DFT results

crystal, space group, theory, volume [Å³/atom], experimental value
Nd3Fe5O12, Ia-3d, r2SCAN+U, 13, "volume = 12.60 Å³/atom (293 K, diffraction)"